Simulation summary

LiCoGe2O6 (space group C2/c) by r2SCAN+U => formation energy from the elements -1.77 eV/atom
CuHgSeBr (space group Pmma) by r2SCAN+rVV10 => formation energy from the elements -0.33 eV/atom
Bi3SbF12 (space group Pm) by r2SCAN => formation energy from the elements -2.56 eV/atom
MoPO4 (space group Amm2) by PBE => formation energy from the elements -1.85 eV/atom
TlBiP2S6 (space group P21) by r2SCAN+rVV10 => formation energy from the elements -0.44 eV/atom
TiCuGe (space group Pnma) by r2SCAN => formation energy from the elements -0.46 eV/atom
Ga2AlTe3 (space group Cm) by r2SCAN+rVV10 => formation energy from the elements -0.43 eV/atom
Cs2KSbBr6 (space group Fm-3m) by HSEsol => formation energy from the elements -1.43 eV/atom
Zr4TaGa2C3 (space group R3m) by PBE => formation energy from the elements -0.74 eV/atom
TcCl2F2 (space group I-42m) by r2SCAN => formation energy from the elements -1.65 eV/atom
B2 HfCo by PBE => formation energy from the elements -0.38 eV/atom; vs expt.: formation enthalpy = -0.4436 eV/atom (298 K, direct synthesis calorimetry)
CsSbCl6 (space group R-3) by PBE => formation energy from the elements -1.12 eV/atom
CeTh3O8 (space group Cmmm) by r2SCAN => formation energy from the elements -4.07 eV/atom
Nb8C4Te7 (space group P3m1) by PBE => formation energy from the elements -0.49 eV/atom
DyMg8 (space group P-3m1) by PBE => formation energy from the elements -0.01 eV/atom
Cs2Be2O3 (space group R-3m) by r2SCAN+rVV10 => formation energy from the elements -2.30 eV/atom